CuClF10 (P21/c): calculated and measured properties

Volume. Measurements give 14.78 Å³/atom (diffraction). Calculations give 12.67 Å³/atom with r2SCAN+rVV10.